Computed values

compound	symmetry	case	lab value	functional	remark	result
Ni2CoPtB2	Fmm2	-	-	GGA-PBEsol	-	average DOS within approximately ±0.2 eV of the Fermi level 0.622 states/eV per atom; spin polarisation in the vicinity of the Fermi level -8.44 %; maximum local spin moment 0.807 μ_B
C15 Zn2Mg	Fd-3m	input symmetry: R32, No. 155	-	RPBE	-	average DOS within approximately ±0.2 eV of the Fermi level 0.227 states/eV per atom
BaSiSb2	P3m1	-	-	SCAN	-	average DOS within approximately ±0.2 eV of the Fermi level 0.828 states/eV per atom; average band velocity magnitude at EF 3.591 10⁵ m/s
InSbSeTe2	C2/m	-	-	LDA	-	average DOS within approximately ±0.2 eV of the Fermi level 0.286 states/eV per atom
Heusler Ru2TaAl	-	-	-	GGA-PBE	-	average DOS within approximately ±0.2 eV of the Fermi level 0.031 states/eV per atom; G_Hill 133.3 GPa; polycrystalline Young's modulus (Hill) 338.1 GPa; elastic stiffness coefficient c11 430.2 GPa; elastic stiffness coefficient c12 149.0 GPa; elastic stiffness coefficient c44 128.7 GPa
AgMgAuSn	F-43m	at 4.5 GPa	-	rev-vdW-DF2	-	average DOS within approximately ±0.2 eV of the Fermi level 0.302 states/eV per atom; average band velocity magnitude at EF 8.910 10⁵ m/s
BaPbV2Se6	P-6m2	at 6 GPa	-	GGA-PBE	-	average DOS within approximately ±0.2 eV of the Fermi level 0.726 states/eV per atom; spin polarisation in the vicinity of the Fermi level 62.17 %; maximum local spin moment 0.531 μ_B
NiLa2SiO6	P4/mmm	at 6 gigapascals	-	rev-vdW-DF2	-	average DOS within approximately ±0.2 eV of the Fermi level 0.158 states/eV per atom; spin polarisation in the vicinity of the Fermi level -58.60 %; maximum local spin moment 0.441 μ_B
FeHfO3	R-3	-	-	GGA-PBE	doubtful	average DOS within approximately ±0.2 eV of the Fermi level 0.387 states/eV per atom; spin polarisation in the vicinity of the Fermi level -100 %
InYN2	P4/mmm	-	-	LDA	doubtful	average DOS within approximately ±0.2 eV of the Fermi level 0.050 states/eV per atom
NbZrF6	Fm-3m	+3% (001) biaxial strain	-	GGA-PBE	-	average DOS within approximately ±0.2 eV of the Fermi level 1.175 states/eV per atom; strain energy 25.12 meV/atom; mean biaxial stress (tension positive) 6.693 GPa
AuSe3	P4/mmm	-	-	PBE+D3(BJ)	-	average DOS within approximately ±0.2 eV of the Fermi level 0.441 states/eV per atom; average band velocity magnitude at EF 11.20 10⁵ m/s
CdCuO2	P4/mmm	-	-	r²SCAN	-	average DOS within approximately ±0.2 eV of the Fermi level 0.180 states/eV per atom; average band velocity magnitude at EF 6.498 10⁵ m/s
BAlAs2	P-3m1	-	-	GGA-PBEsol	-	average DOS within approximately ±0.2 eV of the Fermi level 0.424 states/eV per atom; average band velocity magnitude at EF 8.676 10⁵ m/s
Cs2BaZrS4	P-3m1	at 2 GPa	-	LDA	-	average DOS within approximately ±0.2 eV of the Fermi level 0.818 states/eV per atom
Hf2TiNiSi4	Pm	-	-	GGA-PBEsol	-	average DOS within approximately ±0.2 eV of the Fermi level 0.533 states/eV per atom
FeCo2Ni	P4/mmm	-	-	LDA	-	average DOS within approximately ±0.2 eV of the Fermi level 0.921 states/eV per atom; average band velocity magnitude at EF 2.997 10⁵ m/s; spin polarisation in the vicinity of the Fermi level -58.04 %; maximum local spin moment 2.551 μ_B
Ni2LaGe2	I4/mmm	-	-	r2SCAN+rVV10	-	average DOS within approximately ±0.2 eV of the Fermi level 0.734 states/eV per atom
VBiS4	P2/m	+2% (100) biaxial strain	-	LDA	-	average DOS within approximately ±0.2 eV of the Fermi level 0.383 states/eV per atom
Ni4FeLa	P-6m2	(11-20) in-plane biaxial strain of +2.4%, no out-of-plane cell relaxation	unstrained Ni4FeLa (alloy, P6/mmm): ordered moment 2.11 μB (for Fe, 20 K, neutron powder diffraction)	LDA	-	average DOS within approximately ±0.2 eV of the Fermi level 1.028 states/eV per atom; spin polarisation in the vicinity of the Fermi level -61.59 %; maximum local spin moment 2.746 μ_B
MoW6	Fmmm	-	-	GGA-PBEsol	-	average DOS within approximately ±0.2 eV of the Fermi level 0.467 states/eV per atom
AgSi2	I4/mcm	-	-	optB86b-vdW	-	average DOS within approximately ±0.2 eV of the Fermi level 0.417 states/eV per atom
Al5Cu3	Pm	-1.2% (001) biaxial strain	-	GGA-PBE	-	average DOS within approximately ±0.2 eV of the Fermi level 0.293 states/eV per atom; strain energy 2.307 meV/atom; mean biaxial stress (tension positive) -2.066 GPa
PbTaSe2	P-6m2	at 1 gigapascals	-	r²SCAN	-	average DOS within approximately ±0.2 eV of the Fermi level 0.402 states/eV per atom; average band velocity magnitude at EF 5.342 10⁵ m/s